Ni3In in P63/mmc, Y substituting for In, 1 in 6 by GGA-PBEsol => lattice constant a 5.313 Å, lattice constant c 4.168 Å, mean distance from the doped site to its 12 nearest neighbours 2.713 Å, change in volume per atom 1.896 %
Pt₂NiPdS₈ (platinum nickel palladium sulfide) in P-1, #2 by r²SCAN+D3(BJ) => density of states within about 0.4 eV of the Fermi level 0.248 states/eV per atom, shear modulus (Hill average) 32.66 GPa, Young's modulus (Hill average) 79.66 GPa, energy of mixing from PtNiS4 and PtPdS4 in the C2/m structure 2.123 meV/atom, Poisson's ratio (Hill average) 0.219
Au5Ag in Amm2, neutral Au vacancy (site 2 of 5), 36-atom cell by HSE => density of states within about 0.4 eV of the Fermi level 0.261 states/eV per atom
La3SbO3 in C2/m, Ge substituting for Sb, 25% Ge by LC-ωPBE (remark: doubtful: a missing or small moment may come from starting with too little spin, or none) => net spin moment of the cell 0.000 μB, largest spin moment on one atom 0.000 μB
intermetallic La₅Ga₂ in C2/c, #15 by HSE => computed band gap 0.00 eV
CuGa5 in I4/mcm, Co substituting for Cu, 1 in 4 by SevenNet-l3i5 (machine-learned potential) => substitution energy -1.01 eV
BiSb3Te3 in C2/m, Cl substituting for Te (next to 3 Bi and 3 Sb), 1 in 18 by r²SCAN+D3(BJ) => lattice constant a 7.471 Å, lattice constant b 4.386 Å, lattice constant c 28.09 Å, mean distance from the doped site to its 6 nearest neighbours 3.237 Å, change in volume per atom -0.227 %
intermetallic Ni₂CuAl (110) surface in Pmmm, #47, slab thickness = 8.2 Å by GGA-PBEsol => surface energy 1.86 J/m²
AlGaMgS₂Se₂ in P1, #1 by r²SCAN => volume 23.9 Å³ per atom
Hf₃SnS₈ (hafnium tin sulfide) in P2/m, #10, 2D form, 1 ML by DFT-LDA => electron effective mass 0.29 electron masses
Ir₂Si (iridium silicide) in Pnma, #62, (001) surface, slab thickness = 7.6 Å by r²SCAN => work function 5.07 eV
Y₅HfN₆ (yttrium hafnium nitride) in C2/m, #12, (010) surface, slab thickness = 15.2 Å by HSE12s => computed band gap 0.00 eV
La₂AgZn₄Ge₃ (lanthanum silver zinc germanide) in P-4m2, #115, neutral vacancy on the Zn sublattice (VZn) (site 3 of 3), 30 atoms/cell by HSE => density of states within about 0.4 eV of the Fermi level 0.287 states/eV per atom
Ni₃Sb (nickel antimonide) in I4/mmm, #139, neutral vacancy on the Sb sublattice (VSb), 32 atoms/cell by GGA-PBEsol => density of states within about 0.4 eV of the Fermi level 1.171 states/eV per atom
Cu₂SSe₃SiZn in Cm, #8 by TM => electron effective mass 0.14 electron masses
HfZr₂NbN₄ (hafnium zirconium niobium nitride) in P2/m, #10, O incorporated on the N sublattice (ON) (next to 2 Hf, 1 Nb and 3 Zr), substitution level 1/16 by r²SCAN => density of states within about 0.4 eV of the Fermi level 0.344 states/eV per atom
ZrMoS₄ (zirconium molybdenum sulfide) in P-3m1, #164, Br incorporated on the S sublattice (BrS) (site 4 of 4), substitution level 1/32 by BEEF-vdW => substitution energy 0.81 eV
Pt₂S₂Se₄Ti in P-3m1, #164, I incorporated on the Se sublattice (ISe) (site 1 of 2), substitution level 1/16 by PET-MAD-S 1.6 (machine-learned potential) (remark: doubtful: it includes the strain energy of another functional's geometry) => substitution energy 0.66 eV
Co₂AlSi (cobalt aluminum silicide), slab cut parallel to the (110) plane, film thickness ~8 Å, plane indexed on the ordered lattice, Ga replacing the outermost Al atoms by HSE => density of states within about 0.2 eV of the Fermi level 0.290 states/eV per atom, spin polarisation near the Fermi level 19.37 %, largest spin moment on one atom 1.239 μB
ordered MnCoSi₀.₅Ge₀.₅ (11-20) surface in P-6m2, #187, slab thickness = 7.9 Å by DFT-LDA => magnetic moment 0.94 μB per atom
Cd2Pt2SiGe in Pmc21 by GGA-PBEsol => volume 17.0 Å³ per atom
RuRh4Al5 in P4/mmm, (101) surface, 5.8 Å film by r²SCAN+SOC => work function 3.98 eV
As₂Ba₂Mn₃O₂ in I4/mmm, #139 by GGA-PBEsol (remark: not the ground state) => density of states within about 0.2 eV of the Fermi level 0.566 states/eV per atom, spin polarisation near the Fermi level -28.77 %, largest spin moment on one atom 3.203 μB
Ba5V5O14 in P-3m1, Ta substituting for V (site 2 of 3), 1 in 5 by AM05 (remark: doubtful: it includes the strain energy of another functional's geometry) => substitution energy -0.03 eV
germanium selenide (100) surface in Imm2, #44, slab thickness = 11.3 Å by r²SCAN => electron affinity 4.27 eV; vs experiment: GeSe (Pnma): electron affinity 4.27 eV (ionisation energy less the band gap)
Sn₂HgSe₃ (tin mercury selenide) in C2/c, #15, Te incorporated on the Se sublattice (TeSe) (4-fold site), substitution level 1/12 by PET-MAD-S 1.6 (machine-learned potential) => substitution energy 0.35 eV
intermetallic Nb₂Co₂In (101) surface in P4/mbm, #127, slab thickness = 5.6 Å by BLYP => work function 3.32 eV
PtNi8 in I4/mmm, (100) surface, 7.5 Å film by GGA-PBEsol => work function 4.65 eV
HfTiSi in Pnma, (010) surface, 9.1 Å film by r²SCAN => density of states within about 0.2 eV of the Fermi level 0.888 states/eV per atom
AgCd₂AlSe₄ (silver cadmium aluminum selenide) in I-42m, #121, neutral vacancy on the Al sublattice (VAl), 32 atoms/cell by GGA-PBEsol => computed widest gap near the Fermi level 0.783 eV, computed gap between filled and empty levels 0.000 eV
intermetallic CaRhSn₂ (001) surface in Cmcm, #63, slab thickness = 14.9 Å by MACE-MPA-0 (machine-learned potential) => surface energy 0.81 J/m²
Mn₂₃C₆ (manganese carbide) in Fm-3m, #225, Re incorporated on the Mn sublattice (ReMn) (12-fold site), substitution level 1/23 by r²SCAN (remark: doubtful) => substitution energy 0.96 eV